Computed values

With Boltzmann equation in r2SCAN, we obtain for the silver mercury oxide Ag2HgO2 (P4_32_12) a fractional contribution of intermode tunnelling to κph at T = 300 K from the phonon Boltzmann equation in r2SCAN of 15.61 %, a ratio of κL in the most conductive direction to that in the least conductive at 300 K (Boltzmann transport, r²SCAN) of 1.98, a smallest eigenvalue of the κL tensor at 300 K (r2SCAN-BTE) of 1.23 W/(m·K), an average relative linewidth ⟨Γ/ω⟩ at 300 K from the r2SCAN phonon Boltzmann equation of 2.38 % and an average κL (r2SCAN, 300 K) of 1.63 W/(m·K).

Calculations on the zinc scandium oxide ZnSc2O4 (Fd-3m) with Boltzmann equation in r2SCAN yield a fractional contribution of intermode tunnelling to κph at T = 300 K from the phonon Boltzmann equation in r2SCAN of 3.54 %, a ratio of κL in the most conductive direction to that in the least conductive at 300 K (Boltzmann transport, r²SCAN) of 1.00, a lowest directional κL at 300 K (r2SCAN) of 15.3 W/(m·K), an average relative linewidth ⟨Γ/ω⟩ at 300 K from the r2SCAN phonon Boltzmann equation of 1.76 % and a κl,avg (300 K, phonon BTE, r2SCAN) of 15.31 W/(m·K).

Calculations on BaSiTeO6 (P312) with Boltzmann equation in r2SCAN yield a fractional contribution of intermode tunnelling to κph at T = 300 K from the phonon Boltzmann equation in r2SCAN of 1.90 %, a ratio of κL in the most conductive direction to that in the least conductive at 300 K (Boltzmann transport, r²SCAN) of 2.18, a smallest eigenvalue of the κL tensor at 300 K (r2SCAN-BTE) of 4.85 W/(m·K), an average relative linewidth ⟨Γ/ω⟩ at 300 K from the r2SCAN phonon Boltzmann equation of 1.02 % and an average κL (r2SCAN, 300 K) of 8.67 W/(m·K).

With Boltzmann equation in r2SCAN+rVV10, we obtain for the bismuth tin telluride Bi2Sn2Te5 (P-3m1) a fractional contribution of intermode tunnelling to κph at T = 300 K from the phonon Boltzmann equation in r2SCAN of 19.53 % and an average relative linewidth ⟨Γ/ω⟩ at 300 K from the r2SCAN phonon Boltzmann equation of 3.23 %.

Calculations on AlNaPH (P6_3mc) with Boltzmann equation in r2SCAN+rVV10 yield a fractional contribution of intermode tunnelling to κph at T = 300 K from the phonon Boltzmann equation in r2SCAN of 2.28 %, a κ_lat anisotropy (most conductive over least conductive direction) at T = 300 K in r2SCAN with a dispersion correction of 2.18, a κ_lat along the lowest-conductivity axis (T = 300 K, r2SCAN+rVV10) of 3.06 W/(m·K), a mode-averaged phonon linewidth normalized by frequency at 300 K in r2SCAN with van der Waals corrections of 1.6 % and a κl,avg (300 K, phonon BTE, r2SCAN) of 5.46 W/(m·K).

With Boltzmann equation in r2SCAN, we obtain for ZnInGaTe4 (I-4) a fractional contribution of intermode tunnelling to κph at T = 300 K from the phonon Boltzmann equation in r2SCAN of 1.00 %, a ratio of κL in the most conductive direction to that in the least conductive at 300 K (Boltzmann transport, r²SCAN) of 1.16, a smallest eigenvalue of the κL tensor at 300 K (r2SCAN-BTE) of 4.01 W/(m·K), an average frequency-normalised phonon broadening at 300 K at the r2SCAN level of 0.9 % and an average κL (r2SCAN, 300 K) of 4.45 W/(m·K).

With Boltzmann equation in r2SCAN, we obtain for the barium calcium oxide BaCa2O3 (P-3m1) a fractional contribution of intermode tunnelling to κph at T = 300 K from the phonon Boltzmann equation in r2SCAN of 7.40 %, a ratio of κL in the most conductive direction to that in the least conductive at 300 K (Boltzmann transport, r²SCAN) of 1.32, a lowest directional κL at 300 K (r2SCAN) of 3.28 W/(m·K), an average relative linewidth ⟨Γ/ω⟩ at 300 K from the r2SCAN phonon Boltzmann equation of 3.46 % and a κl,avg (300 K, phonon BTE, r2SCAN) of 3.97 W/(m·K).

Calculations on the radium calcium magnesium arsenide RaCaMgAs2 (Cmc2_1) with Boltzmann equation in r2SCAN+rVV10 yield a fractional contribution of intermode tunnelling to κph at T = 300 K from the phonon Boltzmann equation in r2SCAN of 3.95 %, a ratio of κL in the most conductive direction to that in the least conductive at 300 K (Boltzmann transport, r²SCAN) of 1.45, a smallest eigenvalue of the κL tensor at 300 K (r2SCAN-BTE) of 1.56 W/(m·K), an average relative linewidth ⟨Γ/ω⟩ at 300 K from the r2SCAN phonon Boltzmann equation of 1.74 % and an average lattice thermal conductivity at 300 K (r2SCAN+rVV10) of 1.88 W/(m·K).

Calculations on SrCrO4 (P21/c) with Boltzmann equation in r2SCAN yield a fractional contribution of intermode tunnelling to κph at T = 300 K from the phonon Boltzmann equation in r2SCAN of 27.68 %, a ratio of κL in the most conductive direction to that in the least conductive at 300 K (Boltzmann transport, r²SCAN) of 1.29, a smallest eigenvalue of the κL tensor at 300 K (r2SCAN-BTE) of 1.26 W/(m·K), an average relative linewidth ⟨Γ/ω⟩ at 300 K from the r2SCAN phonon Boltzmann equation of 4.08 % and an average κL (r2SCAN, 300 K) of 1.44 W/(m·K).

Calculations on the neodymium palladium iodide NdPdI (P-3m1) with Boltzmann equation in r2SCAN+rVV10 yield a fractional contribution of intermode tunnelling to κph at T = 300 K from the phonon Boltzmann equation in r2SCAN of 8.00 %, a κ_lat anisotropy (most conductive over least conductive direction) at T = 300 K in r2SCAN with a dispersion correction of 3.08, a smallest eigenvalue of the κL tensor at 300 K (r2SCAN-BTE) of 0.54 W/(m·K), a mode-averaged phonon linewidth normalized by frequency at 300 K in r2SCAN with van der Waals corrections of 3.2 % and a κl,avg (300 K, phonon BTE, r2SCAN) of 1.30 W/(m·K).

With Boltzmann equation in r2SCAN, we obtain for Al2GeTe (I-42d) a fractional contribution of intermode tunnelling to κph at T = 300 K from the phonon Boltzmann equation in r2SCAN of 0.69 %, a ratio of κL in the most conductive direction to that in the least conductive at 300 K (Boltzmann transport, r²SCAN) of 1.07, a smallest eigenvalue of the κL tensor at 300 K (r2SCAN-BTE) of 21.44 W/(m·K), an average relative linewidth ⟨Γ/ω⟩ at 300 K from the r2SCAN phonon Boltzmann equation of 0.72 % and a κl,avg (300 K, phonon BTE, r2SCAN) of 22.42 W/(m·K).

With Boltzmann equation in r2SCAN+rVV10, we obtain for InGeSe3 (P-31m) a fractional contribution of intermode tunnelling to κph at T = 300 K from the phonon Boltzmann equation in r2SCAN of 3.68 %, a ratio of κL in the most conductive direction to that in the least conductive at 300 K (Boltzmann transport, r²SCAN) of 3.52, a smallest eigenvalue of the κL tensor at 300 K (r2SCAN-BTE) of 1.29 W/(m·K), an average relative linewidth ⟨Γ/ω⟩ at 300 K from the r2SCAN phonon Boltzmann equation of 1.91 %, a κl,avg (300 K, phonon BTE, r2SCAN) of 3.45 W/(m·K) and an average κ_lat (r2SCAN+vdW, 300 K, grain size 20 nm) of 1.226 W/(m·K).

Calculations on the magnesium tin oxide MgSn2O5 (Cmcm) with Boltzmann equation in r2SCAN yield a fractional contribution of intermode tunnelling to κph at T = 300 K from the phonon Boltzmann equation in r2SCAN of 3.11 %, a ratio of κL in the most conductive direction to that in the least conductive at 300 K (Boltzmann transport, r²SCAN) of 1.15, a smallest eigenvalue of the κL tensor at 300 K (r2SCAN-BTE) of 10.28 W/(m·K), an average relative linewidth ⟨Γ/ω⟩ at 300 K from the r2SCAN phonon Boltzmann equation of 2.28 %, a κl,avg (300 K, phonon BTE, r2SCAN) of 11.18 W/(m·K) and a mean phonon thermal conductivity κph at 300 K and 20 nm grain size calculated with the r2SCAN functional of 3.37 W/(m·K).

With Boltzmann equation in r2SCAN, we obtain for the indium gallium nitride InGa2N3 (Cmc2_1) a fractional contribution of intermode tunnelling to κph at T = 300 K from the phonon Boltzmann equation in r2SCAN of 0.00 %, a ratio of κL in the most conductive direction to that in the least conductive at 300 K (Boltzmann transport, r²SCAN) of 1.10, a smallest eigenvalue of the κL tensor at 300 K (r2SCAN-BTE) of 62.56 W/(m·K), an average relative linewidth ⟨Γ/ω⟩ at 300 K from the r2SCAN phonon Boltzmann equation of 0.30 % and a κl,avg (300 K, phonon BTE, r2SCAN) of 66.12 W/(m·K).

Calculations on the barium indium antimonide BaIn2Sb4 (Pnma) with Boltzmann equation in r2SCAN yield a fractional contribution of intermode tunnelling to κph at T = 300 K from the phonon Boltzmann equation in r2SCAN of 13.70 %, a ratio of κL in the most conductive direction to that in the least conductive at 300 K (Boltzmann transport, r²SCAN) of 3.03, a smallest eigenvalue of the κL tensor at 300 K (r2SCAN-BTE) of 0.44 W/(m·K), an average relative linewidth ⟨Γ/ω⟩ at 300 K from the r2SCAN phonon Boltzmann equation of 2.05 % and an average κL (r2SCAN, 300 K) of 0.813 W/(m·K). Experiment gives BaIn2Sb4 (Pnma) a thermal conductivity of 1.7 W/(m K) (polycrystal, 298 K, ingot sample, total, approximate).

With Boltzmann equation in r2SCAN+rVV10, we obtain for Cu3SbTe4 (I-42m) a fractional contribution of intermode tunnelling to κph at T = 300 K from the phonon Boltzmann equation in r2SCAN of 1.73 % and an average relative linewidth ⟨Γ/ω⟩ at 300 K from the r2SCAN phonon Boltzmann equation of 1.52 %.

With Boltzmann equation in r2SCAN, we obtain for PdIn2 intermetallic (Fm-3m) a fractional contribution of intermode tunnelling to κph at T = 300 K from the phonon Boltzmann equation in r2SCAN of 1.72 % and an average relative linewidth ⟨Γ/ω⟩ at 300 K from the r2SCAN phonon Boltzmann equation of 2.61 %.

Calculations on half-Heusler TiPtGe (F-43m) with Boltzmann equation in r2SCAN yield a fractional contribution of intermode tunnelling to κph at T = 300 K from the phonon Boltzmann equation in r2SCAN of 0.87 %, a ratio of κL in the most conductive direction to that in the least conductive at 300 K (Boltzmann transport, r²SCAN) of 1.00, a lowest directional κL at 300 K (r2SCAN) of 27.06 W/(m·K), an average relative linewidth ⟨Γ/ω⟩ at 300 K from the r2SCAN phonon Boltzmann equation of 0.40 % and a κl,avg (300 K, phonon BTE, r2SCAN) of 27.06 W/(m·K).

With Boltzmann equation in r2SCAN, we obtain for the tantalum nickel sulfide Ta2Ni3S8 (Pbam) a fractional contribution of intermode tunnelling to κph at T = 300 K from the phonon Boltzmann equation in r2SCAN of 0.67 %, a ratio of κL in the most conductive direction to that in the least conductive at 300 K (Boltzmann transport, r²SCAN) of 8.00, a smallest eigenvalue of the κL tensor at 300 K (r2SCAN-BTE) of 4.72 W/(m·K), an average relative linewidth ⟨Γ/ω⟩ at 300 K from the r2SCAN phonon Boltzmann equation of 0.63 % and a κl,avg (300 K, phonon BTE, r2SCAN) of 16.51 W/(m·K).

Calculations on Ag4Mo5O17 (P-1) with Boltzmann equation in r2SCAN yield a fractional contribution of intermode tunnelling to κph at T = 300 K from the phonon Boltzmann equation in r2SCAN of 51.79 % and an average frequency-normalised phonon broadening at 300 K at the r2SCAN level of 5.3 %.

With Boltzmann equation in r2SCAN, we obtain for niobium iron antimonide half-Heusler a fractional contribution of intermode tunnelling to κph at T = 300 K from the phonon Boltzmann equation in r2SCAN of 0.44 %, a ratio of κL in the most conductive direction to that in the least conductive at 300 K (Boltzmann transport, r²SCAN) of 1.00, a smallest eigenvalue of the κL tensor at 300 K (r2SCAN-BTE) of 30.50 W/(m·K), an average relative linewidth ⟨Γ/ω⟩ at 300 K from the r2SCAN phonon Boltzmann equation of 0.48 % and an average κL (r2SCAN, 300 K) of 30.5 W/(m·K). Measurements on NbFeSb (F-43m) find a thermal conductivity of 17 W/(m K) (polycrystal, 295 K).

With Boltzmann equation in r2SCAN, we obtain for CaMn2Bi2 intermetallic (P-3m1) a fractional contribution of intermode tunnelling to κph at T = 300 K from the phonon Boltzmann equation in r2SCAN of 1.84 % and an average relative linewidth ⟨Γ/ω⟩ at 300 K from the r2SCAN phonon Boltzmann equation of 1.28 %.

With Boltzmann equation in r2SCAN+rVV10, we obtain for Cd4Te3Se (Pmm2) a fractional contribution of intermode tunnelling to κph at T = 300 K from the phonon Boltzmann equation in r2SCAN of 3.05 %, a ratio of κL in the most conductive direction to that in the least conductive at 300 K (Boltzmann transport, r²SCAN) of 1.13, a smallest eigenvalue of the κL tensor at 300 K (r2SCAN-BTE) of 3.47 W/(m·K), an average relative linewidth ⟨Γ/ω⟩ at 300 K from the r2SCAN phonon Boltzmann equation of 3.10 % and an average lattice thermal conductivity at 300 K (r2SCAN+rVV10) of 3.7 W/(m·K).

Calculations on orthorhombic lead monoxide with Boltzmann equation in r2SCAN+rVV10 yield a fractional contribution of intermode tunnelling to κph at T = 300 K from the phonon Boltzmann equation in r2SCAN of 6.57 %, a ratio of κL in the most conductive direction to that in the least conductive at 300 K (Boltzmann transport, r²SCAN) of 5.22, a κ_lat along the lowest-conductivity axis (T = 300 K, r2SCAN+rVV10) of 1.38 W/(m·K), a mode-averaged phonon linewidth normalized by frequency at 300 K in r2SCAN with van der Waals corrections of 3.9 % and a κl,avg (300 K, phonon BTE, r2SCAN) of 4.02 W/(m·K). As measured, PbO (phase not stated) has a thermal conductivity of 2.77 W/(m K) (ceramic, 310.9 K, bulk density 7.98 g/cm3).